GGA-PBEsol run on cobalt aluminide (CoAl) (space group P213), -0.5% uniaxial deformation along [001] finished: volume per atom = 12 Å^3/atom
LDA run on lanthanum hexaboride (LaB6) (space group Pm-3m) finished: volume per atom = 10 Å^3/atom; vs lab value: volume = 10.26 Å³/atom (diffraction)